Calculated properties

## ordered TiSi0.5Ge0.5 (space group P2/m)
HSE06 results
electronic DOS in a window of about ±0.2 eV centered on the Fermi energy: 0.336 states/eV per atom
arithmetic mean of the Voigt and Reuss shear moduli: 40.21 GPa
Hill Young's modulus E_H: 109.3 GPa
ν_VRH: 0.359
polycrystalline longitudinal sound velocity: 5.841 km/s
transverse elastic wave velocity in the polycrystal: 2.736 km/s

## hexagonal TiB2, -1.2% biaxial strain in the (10-10) plane
PET-MAD-S 1.6 (machine-learned potential) results
remark: without LO-TO splitting
ω_max(Γ): 847 1/cm

## Ti-Nb-Mo-Al compound TiNbMoAl (space group P4mm)
PBEsol results
mean atomic volume: 16.0 Å³/atom

## NS2O (space group P-1), at 6 GPa
LDA results
theoretical smallest direct gap: 1.932 eV

## LiCa2AsO (space group P4/mmm)
rMS-RPBEl results
effective mass of electrons: 0.25 m_e

## barium hafnium lead oxide (Ba4Hf3PbO12) (space group P4/mmm)
PBEsol results
remark: without LO-TO splitting
ω_max(Γ): 739 1/cm

## Ir-Rh compound Ir3Rh (space group Pm-3m)
PBEsol results
remark: doubtful
average band velocity magnitude at E_F: 5.760 10⁵ m/s

## V2CN (space group Amm2)
HSE06 results
theoretical energy gap: 0.00 eV

## Co3Nb2O8 (space group P-1)
r2SCAN results
lowest Γ-point phonon frequency excluding acoustic modes (imaginary reported as negative): 128.8 1/cm

## potassium rubidium beryllium antimonide (K3RbBeSb2) (space group R3m)
r2SCAN results
remark: without LO-TO splitting
ω_max(Γ): 714 1/cm

## wurtzite AlSb, +1.5% biaxial strain in the (0001) plane, other dimensions held
HSE06 results
theoretical energy gap: 1.41 eV
lab value: unstrained AlSb (F-43m): band gap 1.68 eV (27 K)

## RbY2InS4 (space group P-6m2)
PBEsol results
formation energy: -1.67 eV atom⁻¹